DFT results

At the DFT (r2SCAN) level, bismuth gallium oxide (BiGaO$_3$) in R3c shows a calculated direct band gap of 3.80 eV.

According to r²SCANh, potassium indium oxide (KInO$_2$) in R-3m has a calculated direct band gap of 3.81 eV, a calculated E$_g$^SOC of 3.68 eV and a mass density of 5.38 g/cm³.

At the r²SCAN+rVV10 level, sodium cadmium telluride (Na$_2$CdTe$_2$) in Ibam shows a calculated direct band gap of 1.98 eV.

At the HSEsol level, beta-PbO shows a calculated direct band gap of 3.41 eV, a calculated E$_g$^SOC of 2.88 eV and a mass density of 9.47 g/cm³. As measured, it has a band gap of 2.8 eV (massicot (β), approximate value) and a density of 9.64 g/cm³ (yellow, orthorhombic (massicot), 303 K, X-ray). As measured, PbO (P4/nmm) has a smallest direct gap of 2.84 eV (300 K, optical absorption).

According to hybrid DFT (HSE06), SnP$_2$N$_4$ in Pna2$_1$ has a calculated direct band gap of 3.47 eV and a calculated E$_g$^SOC of 3.30 eV.

According to r²SCANh, LuB$_3$C$_3$ in P-62m has a calculated direct band gap of 1.52 eV, a calculated E$_g$^SOC of 0.89 eV, a mass density of 5.29 g/cm³ and an energy above the lowest-energy combination of other phases of 38 meV/atom.

At the hybrid DFT (HSE06) level, rubidium gadolinium oxide (RbGdO$_2$) in R-3m shows a calculated direct band gap of 5.01 eV and a calculated E$_g$^SOC of 4.93 eV.

At the hybrid DFT (HSE06) level, iridium arsenide (IrAs$_2$) in Fdd2 shows a calculated direct band gap of 1.50 eV and a calculated E$_g$^SOC of 1.02 eV. As measured, IrAs2 (P21/c) has an optical gap of 1.0 eV (300 K, direct, approximate).

According to hybrid DFT (HSE06), AlTiSbO$_6$ in P4$_2$nm has a calculated direct band gap of 3.36 eV and a calculated E$_g$^SOC of 3.36 eV.

At the hybrid DFT (HSE06) level, Cu2CdGeO4 in C2/c shows a calculated direct band gap of 1.81 eV and a calculated E$_g$^SOC of 1.77 eV.

At the hybrid DFT (HSE06) level, ZnS in Cmcm shows a calculated direct band gap of 3.33 eV. In experiments on ZnS (sphalerite, F-43m), the band gap is 3.6 eV.

According to hybrid DFT (HSE06), rubidium scandium hafnium selenide (RbScHf$_2$Se$_6$) in P-31m has a calculated direct band gap of 2.57 eV.

At the HSE06+D3 level, Ca2Si in P63/mmc shows a calculated direct band gap of 0.89 eV, a mass density of 2.01 g/cm³ and an energy above the lowest-energy combination of other phases of 576 meV/atom. Experimentally, Ca2Si (PbCl2 type, Pnma) has a density of 2.17 g/cm³. Experimentally, Ca2Si (Pnma) has a band gap of 0.9 eV (298 K, from conductivity slope or optical absorption edge, not stated which).

According to hybrid DFT (HSE06), LiCuCdSiSe$_4$ in I-4 has a calculated direct band gap of 2.45 eV and a calculated E$_g$^SOC of 2.36 eV.

According to hybrid DFT (HSE06), magnesium platinum oxide (Mg$_2$Pt$_3$O$_8$) in P4$_3$32 has a calculated direct band gap of 2.75 eV.

According to hybrid DFT (HSE06), Ga2ThI6 in P21/c has a calculated direct band gap of 3.11 eV and a calculated E$_g$^SOC of 2.91 eV.

According to hybrid DFT (HSE06), Nb6Si2O11 in R-3m has a calculated direct band gap of 1.27 eV.

At the hybrid DFT (HSE06) level, SiBAsO$_6$ in P2$_1$2$_1$2$_1$ shows a calculated direct band gap of 6.79 eV.

According to hybrid DFT (HSE06), AuPO$_3$ in C2/c has a calculated direct band gap of 2.58 eV and a calculated E$_g$^SOC of 2.49 eV.

According to hybrid DFT (HSE06), potassium gold oxide (K$_3$AuO$_2$) in Ibam has a calculated direct band gap of 3.53 eV and a calculated E$_g$^SOC of 3.42 eV.

At the hybrid DFT (HSE06) level, Sn$_7$Ge$_3$O$_{20}$ in Cmmm shows a calculated direct band gap of 2.60 eV and a calculated E$_g$^SOC of 2.61 eV.

At the hybrid DFT (HSE06) level, sinoite (Si$_2$ON$_2$) shows a calculated direct band gap of 6.61 eV.

At the hybrid DFT (HSE06) level, SrNdAlGeO$_6$ in R3 (remark: 4f levels left out) shows a calculated direct band gap of 5.58 eV and a calculated E$_g$^SOC of 5.54 eV.

At the hybrid DFT (HSE06) level, aluminum rhodium oxide (AlRhO$_3$) in R3c shows a calculated direct band gap of 3.72 eV.

At the hybrid DFT (HSE06) level, calcium lanthanum nitride (Ca$_3$LaN$_3$) in P6$_3$/mmc shows a calculated direct band gap of 1.75 eV.

According to DFT (r2SCAN), AgUVO6 in P21/c has a calculated direct band gap of 1.85 eV.

According to hybrid DFT (HSE06), Ba4Bi2Se in I-42d has a calculated direct band gap of 1.32 eV and a calculated E$_g$^SOC of 0.84 eV.

According to hybrid DFT (HSE06), rubidium antimonide (RbSb) in P2$_1$/c has a calculated direct band gap of 1.22 eV and a calculated E$_g$^SOC of 1.13 eV. Measurements on RbSb (P212121) find a band gap of 0.88 eV. Measurements on RbSb (phase not stated) find a band gap of 0.88 eV.

At the hybrid DFT (HSE06) level, magnesium zinc telluride (Mg$_2$ZnTe$_3$) in Cc shows a calculated direct band gap of 2.93 eV.

At the hybrid DFT (HSE06) level, KV$_2$Mo$_2$O$_8$(AsO$_4$) in P1 shows a calculated direct band gap of 2.75 eV and a calculated E$_g$^SOC of 2.72 eV.

At the hybrid DFT (HSE06) level, CuGaSiTe4 in Pc shows a calculated direct band gap of 1.79 eV.

According to hybrid DFT (HSE06), Ca5Ga6O14 in Cc has a calculated direct band gap of 3.76 eV.